Computed values

| compound | space group | system | functional | remark | result | observed |
|---|---|---|---|---|---|---|
| rock salt ZnO with Na on 8.33% of the cation sites and In on 8.33% of the cation sites | - | stress-free, one quasi-random Zn40Na4In4O48 cell | LDA | not checked against measurements | lattice constant a 4.267 Å | - |
| rutile TiO2 with 2 Al_Ti and 1 V_O per 8-f.u. cell | - | lowest arrangement found, (101) film clamped to the lattice of RuO2, space group P1, the ideal rutile cell's axes | PBEsol | not checked against measurements; the film keeps a shear from its dopants' order | lattice constant a 4.574 Å; lattice constant b 4.467 Å; lattice constant c 2.957 Å | - |
| sphalerite-type GaN with Sr and Ti occupying 4.17% and 4.17% of the cation sublattice, respectively | - | stress-free, one quasi-random Ga44Sr2Ti2N48 cell | r2SCAN+rVV10 | not checked against measurements | lattice constant a 4.536 Å | - |
| ZrN | #225 | under a constant hydrostatic tension of 2 GPa | PBEsol | - | lattice constant a 4.565 Å | ZrN (Fm-3m) at ambient pressure: a = 4.578 Å |
| BaTiO3–CaTiO3 perovskite superlattice with (001) orientation | - | 1 and 1 cation planes in turn, stress-free, space group Aem2, pseudocubic axes a ≤ b | LDA | not checked against measurements | lattice constant a 3.854 Å; lattice constant b 3.967 Å; lattice constant c 3.849 Å; volume per formula unit 58.83 Å³; mean bond angle at the anions that join octahedra 170.2 degrees | - |
| zinc blende GaN with Be on 4.17% of the cation sites and Zr on 4.17% of the cation sites | - | stress-free, one quasi-random Ga44Be2Zr2N48 cell | PBEsol | not checked against measurements | lattice constant a 4.498 Å | - |
| (Mg, W) co-doped CaTiO3 perovskite (1 Mg and 1 W on Ti sites per 8 f.u.) | - | lowest arrangement found, stress-free, space group P1, pseudocubic axes a ≤ b ≤ c | r2SCAN+rVV10 | not checked against measurements | lattice constant a 3.814 Å; lattice constant b 3.826 Å; lattice constant c 3.831 Å; volume per formula unit 55.90 Å³; mean bond angle at the anions that join octahedra 153.4 degrees; largest deviation of a cell angle from 90° 1.2 degrees | - |
| polar orthorhombic (Pca21) ZrO2 with Sc on 3.12% of the cation sites and H on 1.56% of the anion sites | - | stress-free, one quasi-random Zr31ScO63H cell | r2SCAN+rVV10 | not checked against measurements | lattice constant a 5.265 Å; lattice constant b 5.059 Å; lattice constant c 5.084 Å | - |
| (Mg, Zr)-codoped wurtzite AlN (25% and 25% of cation sites, respectively) with alternating doped and undoped basal planes | - | stress-free, Al24Mg12Zr12N48 cell | HSE06 | not checked against measurements | lattice constant a 3.306 Å; lattice constant c 5.146 Å | - |
| perovskite BaTiO3 with 3 Y for Ba and 3 Al for Ti in 8 formula units | - | one quasi-random cell, stress-free, space group P1, pseudocubic axes a ≤ b ≤ c | r2SCAN+rVV10 | not checked against measurements | lattice constant a 3.877 Å; lattice constant b 3.892 Å; lattice constant c 3.904 Å; volume per formula unit 58.91 Å³ | - |
| perovskite SrZrO3 with 1 Sc for Zr and 1 Nb for Zr in 8 formula units | - | lowest arrangement found, stress-free, space group P-1, pseudocubic axes a ≤ b ≤ c | LDA | not checked against measurements | lattice constant a 4.031 Å; lattice constant b 4.038 Å; lattice constant c 4.041 Å; volume per formula unit 65.77 Å³; mean bond angle at the anions that join octahedra 155.2 degrees; largest deviation of a cell angle from 90° 0.5 degrees | - |
| Zn/Ti co-doped rocksalt Al0.75Sc0.25N with 8.33% Zn and 8.33% Ti on the cation sites | - | stress-free, one quasi-random Al28Sc12Ti4Zn4N48 cell | LDA | not checked against measurements | lattice constant a 4.171 Å | - |